Computed values

| compound | symmetry | case | measured | theory | remark | result |
|---|---|---|---|---|---|---|
| MnWSn | No. 194 | - | - | SevenNet-0 (machine-learned potential) | - | E_form 0.54 eV/atom |
| tungsten disulfide | No. 194 | +3.6% (0001) biaxial strain | unstrained WS2 (P63/mmc): highest zone-centre phonon = 438.3 cm⁻¹ (powder, 300 K, infrared reflectance) | PET-OMat-S+D3(BJ) (machine-learned potential) | without LO-TO splitting | highest-frequency Γ mode without LO–TO splitting 422 cm⁻¹ |
| ordered Zr0.25Ti0.75Si | No. 6 | at 2 GPa | - | r2SCAN meta-GGA | - | average volume per atom 15.3 Å^3/atom |
| Al8P7As | Cm | - | - | r2SCAN meta-GGA | - | mass per unit volume 2.537 g cm⁻³; ⟨dNN⟩ 2.373 Å; unit-cell parameter a 13.47 Å; lattice constant b 7.774 Å; c-axis lattice parameter 6.732 Å; conventional unit cell angle β 109.5 degrees |
| CrNbS2Se2 | No. 156 | - | - | DFT-LDA | - | near-Fermi-level density of states (DOS, window half-width ≈ 0.2 eV) 0.528 states/eV per atom |
| CuHfN2 | P3m1 | -1.5% uniaxial strain along [0001] | - | PET-MAD-S 1.6 (machine-learned potential) | - | average volume per atom 11.4 Å^3/atom |
| ordered Zn0.25Cd0.75Te | No. 215 | - | - | Stillinger-Weber (force field) | - | longitudinal sound velocity vl (polycrystalline) 3.534 km/s; transverse elastic wave velocity in the polycrystal 1.875 km/s; θD from elastic constants 195.5 K |
| In2Sb2STe5 | - | sheet | - | optB88-vdW | - | E_form -0.17 eV/atom |
| D03 Cu3Al | Fm-3m | on the lattice of Ni3Al | - | DFT (PBE) | - | ⟨dNN⟩ 2.456 Å; average distance from the Cu site to its 8 nearest neighbors 2.456 Å |
| Al4TeSe2S | P3m1 | - | - | PBE+D3(BJ) | without LO-TO splitting | highest-frequency Γ mode without LO–TO splitting 460 cm⁻¹ |
| Sn6S5Se | No. 164 | - | - | MACE-MPA-0 (machine-learned potential) | - | average volume per atom 25.6 Å^3/atom |
| MoTaTe4 | No. 187 | +1% (0001) biaxial strain | - | rev-vdW-DF2 | - | unit-cell parameter a 3.642 Å; c-axis lattice parameter 13.79 Å; mass per unit volume 8.252 g cm⁻³; ⟨dNN⟩ 2.774 Å; d_min(Te–first shell) 2.751 Å; maximum first-shell Te–neighbour separation r_max 2.797 Å |
| ordered In0.5Al0.5Sb | No. 115 | -1% [100] uniaxial strain | - | DFT (PBE) | - | average volume per atom 32.7 Å^3/atom |
| HfTa3Si4 | Pmm2 | at 10 GPa | - | DFT (PBEsol) | - | near-Fermi-level density of states (DOS, window half-width ≈ 0.2 eV) 0.405 states/eV per atom |
| MgZn2PAs | No. 156 | - | - | PET-MAD-S 1.6 (machine-learned potential) | - | compression modulus 72 GPa |
| TiPt4Al | No. 216 | - | - | MACE-MPA-0 (machine-learned potential) | - | average volume per atom 16.8 Å^3/atom |
| ordered Si0.5Sn0.5 | No. 160 | -3% (0001) biaxial strain | - | DFT (PBEsol) | - | unit-cell parameter a 4.111 Å; c-axis lattice parameter 73.76 Å; mass per unit volume 4.742 g cm⁻³; ⟨dNN⟩ 2.547 Å; d_min(Sn–first shell) 2.547 Å; maximum first-shell Sn–neighbour separation r_max 2.597 Å |
| CdZn3 | Pmm2 | +1.6% uniaxial strain along [010] | - | DFT (PBE) | - | calculated band gap 0.00 eV |
| HfNb2CN2 | No. 107 | - | - | r2SCAN meta-GGA | - | near-Fermi-level density of states (DOS, window half-width ≈ 0.2 eV) 0.284 states/eV per atom |
| PdCo3GeSi3 | Pm | - | - | SevenNet-l3i5 (machine-learned potential) | doubtful: it relaxed to a cell whose proportions differ from the given one's by over 8% | compression modulus 153 GPa |
| ZnAuAlO4 | R3m | at 8 GPa | - | DFT-LDA | - | calculated band gap 0.00 eV |
| ordered Hf0.5Ti0.5O2 | No. 5 | -2% (001) biaxial strain | - | DFT (PBEsol) | - | maximum first-shell Ti–neighbour separation r_max 1.980 Å; εzz (z normal to the (001) plane) 2.760 % |
| cubic perovskite PbSnO3 | Pm-3m | - | PbSnO3 (Fd-3m): band gap = 2.8 eV (powder, UV-vis diffuse reflectance) | GW (G0W0@PBE) | - | calculated band gap 2.15 eV |
| tantalum pentoxide | No. 65 | - | Ta2O5 (orthorhombic): density = 8.02 g/cm³ (theoretical density) | PBE+D3(BJ) | - | mass per unit volume 7.483 g cm⁻³; ⟨dNN⟩ 1.943 Å; unit-cell parameter a 3.857 Å; lattice constant b 13.11 Å; c-axis lattice parameter 3.880 Å; average distance from the Ta site to its 5 nearest neighbors 1.956 Å |